{"compound": "Mn2CoAgSb2", "space_group": "R3m, no. 160", "system": "ε = -3% along [11-20], all other strain components zero", "method": "DFT-PBE", "mean density of states in a window of roughly ±0.2 eV centred on EF [states/eV per atom]": 0.316, "spin polarization near the Fermi level [%]": 77.47, "highest spin moment of any atom [μ_B]": 3.811, "strain energy per atom [meV/atom]": 7.303, "σ (uniaxial, tension positive) [GPa]": -4.180}
{"compound": "In2NP", "space_group": "P-4m2", "method": "PET-OMAD-S (machine-learned potential)", "cell volume per atom [Å³/atom]": 20.0}
{"compound": "SiSn", "space_group": "P6_3/mmc, no. 194", "method": "DFT-PBE", "C13 [GPa]": 51.76, "C33 [GPa]": 104.3, "C44 [GPa]": 30.30, "Poisson's ratio νH in the Hill approximation": 0.329, "vL (polycrystal) [km s⁻¹]": 4.125, "shear sound speed (polycrystalline) [km s⁻¹]": 2.082}
{"compound": "MnCoNi2", "space_group": "Pmmm, no. 47", "system": "-0.8% [100] uniaxial strain", "method": "DFT-PBEsol", "longest Ni–neighbour distance in the first coordination sphere [Å]": 2.522, "mean strain normal to the load axis [%]": 0.194}
{"compound": "K2PtSeS", "space_group": "Pmmm", "system": "-2.4% biaxial strain in the (001) plane", "method": "DFT (LDA)", "cell volume per atom [Å³/atom]": 23.1}
{"compound": "Ag2Cu3NiSn2", "space_group": "Pm, no. 6", "method": "DFT-PBE", "formation energy [eV atom⁻¹]": 0.02}
{"compound": "MgCd2ZnO4", "space_group": "Pm, no. 6", "system": "ε = +3% along [001], all other strain components zero", "method": "MACE-MPA-0 (machine-learned potential)", "strain energy per atom [meV/atom]": 6.504, "σ (uniaxial, tension positive) [GPa]": 4.790}
{"compound": "Cd4S2SeTe", "space_group": "P3m1, no. 156", "system": "+1.2% shear deformation between [0001] and [1-100]", "method": "Stillinger-Weber (force field)", "strain energy per atom [meV/atom]": 0.360, "shearing stress [GPa]": 0.346}
{"compound": "YAlO3", "space_group": "Imma, no. 74", "method": "mBJ", "average electron effective mass [m_0]": 0.89}
{"compound": "ceria (CeO2)", "system": "under biaxial strain of +1.5% in the (111) plane, other dimensions fixed", "method": "PBE+D3", "strain energy per atom [meV/atom]": 6.957, "average in-plane stress (tensile positive) [GPa]": 5.261}
{"compound": "WNb", "space_group": "Pm-3m, no. 221", "method": "DFT-PBE", "C44 [GPa]": 67.06, "Poisson's ratio νH in the Hill approximation": 0.346, "vL (polycrystal) [km s⁻¹]": 5.017, "shear sound speed (polycrystalline) [km s⁻¹]": 2.434, "Debye temperature ΘD from the average sound velocity [K]": 317.1}
{"compound": "InAl2P3", "space_group": "P3m1, no. 156", "method": "DFT-PBE", "hole effective mass (harmonic mean over directions) [m_0]": 0.301}
{"compound": "TiMo", "space_group": "Cmmm, no. 65", "system": "+0.5% [010] uniaxial strain", "method": "SevenNet-l3i5 (machine-learned potential)", "remark": "without LO-TO splitting", "highest optical phonon frequency at Γ [1/cm]": 225}
{"compound": "In2AuSb3", "space_group": "P-3m1, no. 164", "method": "DFT-PBE", "mean density of states in a window of roughly ±0.2 eV centred on EF [states/eV per atom]": 0.539}
{"compound": "BaSrTi2O6", "space_group": "Imm2", "system": "+2.4% biaxial strain in the (010) plane", "method": "DFT-PBE", "longest Ba–neighbour distance in the first coordination sphere [Å]": 3.098, "strain perpendicular to the (010) plane [%]": -1.557}
{"compound": "LaCrGe3", "space_group": "P6_3/mmc, no. 194", "method": "PET-OMat-S (machine-learned potential)", "cell volume per atom [Å³/atom]": 19.3, "experimental value": "volume = 19.20 Å³/atom (295 K, diffraction)"}
{"compound": "FeAgGa2", "space_group": "Amm2", "method": "MACE-MPA-0 (machine-learned potential)", "cell volume per atom [Å³/atom]": 15.4}
{"compound": "TiGa3O6", "space_group": "R3, no. 146", "method": "DFT-r2SCAN", "remark": "doubtful: it includes the strain energy of another functional's geometry", "formation energy [eV atom⁻¹]": -2.29}
{"compound": "bcc Fe", "method": "DFT-r2SCAN", "mean density of states in a window of roughly ±0.2 eV centred on EF [states/eV per atom]": 0.667, "Fermi-surface average of vF [10⁵ m/s]": 5.045, "spin polarization near the Fermi level [%]": -66.03, "highest spin moment of any atom [μ_B]": 2.859, "experimental value": "ordered moment = 2.2 μB (for Fe, polarized neutron diffraction)"}
{"compound": "CoCu", "space_group": "Pm-3m", "method": "DFT-r2SCAN", "net magnetic moment μ [μ_B/atom]": 0.88}
{"compound": "ZrRuSi", "space_group": "P-62m, no. 189", "system": "(11-20) in-plane biaxial strain of +2%", "method": "AM05", "mean density of states in a window of roughly ±0.2 eV centred on EF [states/eV per atom]": 0.459}
{"compound": "FeMnPtNi", "space_group": "Pmmm, no. 47", "method": "revPBE", "remark": "not the ground state", "net magnetic moment μ [μ_B/atom]": 1.44}
{"compound": "In2GaAsSb2", "space_group": "P3m1", "system": "at 3 GPa", "method": "DFT-PBE", "volume strain εV [%]": -5.936}
{"compound": "KSbSe2", "space_group": "P2/c", "method": "PET-MAD-S 1.6 (machine-learned potential)", "cell volume per atom [Å³/atom]": 33.2, "experimental value": "KSbSe2 (P-1): volume = 30.48 Å³/atom (diffraction)"}
{"compound": "MgGeO2", "space_group": "P4mm, no. 99", "method": "LDA (VWN)", "average electron effective mass [m_0]": 0.77}
{"compound": "NbSe2", "system": "sheet", "method": "WC", "mean density of states in a window of roughly ±0.2 eV centred on EF [states/eV per atom]": 0.871}
{"compound": "defect chalcopyrite CdIn2Te4", "space_group": "I-4", "method": "DFT-PBEsol", "calculated bandgap [eV]": 0.78, "experimental value": "band gap = 1.26 eV"}
{"compound": "CsCl-type CuZr", "method": "DFT-PBE", "remark": "doubtful", "net magnetic moment μ [μ_B/atom]": 0.00}
{"compound": "InSb2AlN4", "space_group": "P-4m2, no. 115", "method": "MACE-MPA-0 (machine-learned potential)", "formation energy [eV atom⁻¹]": 0.15}
{"compound": "Sn2GeSe6", "space_group": "P-31m, no. 162", "method": "r2SCAN0", "calculated minimum direct energy gap [eV]": 2.333}
{"compound": "SiGe", "space_group": "P3m1", "system": "+2% biaxial strain in the (10-10) plane", "method": "DFT-PBE", "remark": "without LO-TO splitting", "highest optical phonon frequency at Γ [1/cm]": 458, "experimental value": "Si0.5Ge0.5 (diamond-type random alloy, Fd-3m): highest zone-centre phonon = 490 cm⁻¹ (film, 300 K, Raman scattering)"}
{"compound": "In6CrO12", "space_group": "R-3, no. 148", "method": "SCAN", "formation energy [eV atom⁻¹]": -1.74}